{"compound": "zircon-type yttrium arsenate", "system": "with r2SCAN cell and atomic positions", "method": "G₀W₀@HSE06", "calculated band gap [eV]": 7.7}
{"compound": "sodium cadmium tin sulfide Na2CdSnS4", "space_group": "C2", "system": "geometry: r2SCAN-rVV10", "method": "PBE0", "calculated band gap [eV]": 3.6}
{"compound": "Tl2S (thallium(I) sulfide)", "space_group": "R3", "system": "geometry: r2SCAN-rVV10", "experiment": "band gap 1.12 eV (anti-CdI2-type superstructure, optical absorption)", "method": "DD-r2SCANH with spin-orbit coupling", "calculated band gap [eV]": 1.4}
{"compound": "cesium silver indium chloride double perovskite", "method": "r2SCANh", "calculated band gap [eV]": 2.4}
{"compound": "1T-platinum disulfide", "system": "geometry: r2SCAN-rVV10", "experiment": "band gap 0.95 eV", "method": "G₀W₀@r2SCAN", "calculated band gap [eV]": 1.3}
{"compound": "wurtzite ZnO", "space_group": "P63mc", "experiment": "band gap 3.37 eV (wurtzite)", "method": "PBEsol", "calculated band gap [eV]": 0.7}
{"compound": "ordered GaSn0.5Ge0.5S3", "space_group": "Fdd2", "method": "r2SCAN", "calculated band gap [eV]": 1.4}
{"compound": "antifluorite lithium telluride", "method": "r2SCANh", "calculated band gap [eV]": 3.4}
{"compound": "HoMnO3 (holmium manganite)", "space_group": "P63cm", "experiment": "optical gap 1.35 eV (powder, absorption edge)", "method": "r2SCANh", "remark": "4f levels left out", "calculated band gap [eV]": 2.1}
{"compound": "chalcopyrite silver indium sulfide", "experiment": "band gap 1.87 eV (300 K)", "method": "revPBE", "calculated band gap [eV]": 0.4}
{"compound": "Bi2Hg3S2Cl8", "space_group": "C2/m", "experiment": "optical gap 3.26 eV (at an unstated temperature, by optical measurement)", "method": "PBE0", "calculated band gap [eV]": 4.6}
{"compound": "HgIn2Se4", "space_group": "I-4", "experiment": "band gap 1.45 eV", "method": "HSEsol", "calculated band gap [eV]": 1.4}
{"compound": "zinc-blende cadmium selenide", "experiment": "band gap 1.7 eV (sphalerite, 300 K, direct)", "method": "r2SCAN0", "calculated band gap [eV]": 2.4}
{"compound": "rock-salt cesium hydride", "space_group": "Fm-3m", "experiment": "band gap 4.4 eV (at zero pressure)", "method": "PBE+D3", "calculated band gap [eV]": 2.3}
{"compound": "α-MoO3", "space_group": "Pnma", "experiment": "band gap 3.0 eV (orthorhombic layered)", "method": "r2SCANh", "calculated band gap [eV]": 3.2}
{"compound": "spinel zinc thiochromite", "space_group": "Fd-3m", "method": "PBE0", "calculated band gap [eV]": 2.4}
{"compound": "NaSmP2S6", "space_group": "P21/c", "system": "on the r2SCAN structure", "method": "CAM-B3LYP", "remark": "4f levels left out", "calculated band gap [eV]": 6.7}
{"compound": "SrGa2S4 (strontium thiogallate)", "space_group": "Fddd", "system": "with r2SCAN cell and atomic positions", "experiment": "band gap 4.4 eV (orthorhombic)", "method": "DD-r2SCANH with spin-orbit coupling", "calculated band gap [eV]": 4.6}
{"compound": "cesium mercury tin sulfide Cs2HgSn3S8", "space_group": "P212121", "experiment": "band gap 2.72 eV (orthorhombic)", "method": "r2SCAN+rVV10", "calculated band gap [eV]": 2.0}
{"compound": "tetragonal tin monoxide", "experiment": "band gap 0.7 eV", "method": "B3LYP", "remark": "it relaxed far from the starting structure", "calculated band gap [eV]": 3.6}
{"compound": "α-cesium antimony chloride", "space_group": "P321", "system": "geometry: r2SCAN-rVV10", "experiment": "optical gap 2.86 eV (single crystal, 295 K, UV-vis absorption edge)", "method": "HSE06 with spin-orbit coupling", "calculated band gap [eV]": 2.6}
{"compound": "TaCl4 (tantalum tetrachloride)", "space_group": "C2/m", "method": "B3LYP", "calculated band gap [eV]": 2.7}
{"compound": "α-tungsten hexachloride", "method": "rev-vdW-DF2", "calculated band gap [eV]": 1.6}
{"compound": "PbFCl-type lanthanum oxychloride", "system": "with r2SCAN cell and atomic positions", "method": "PBE0", "calculated band gap [eV]": 6.4}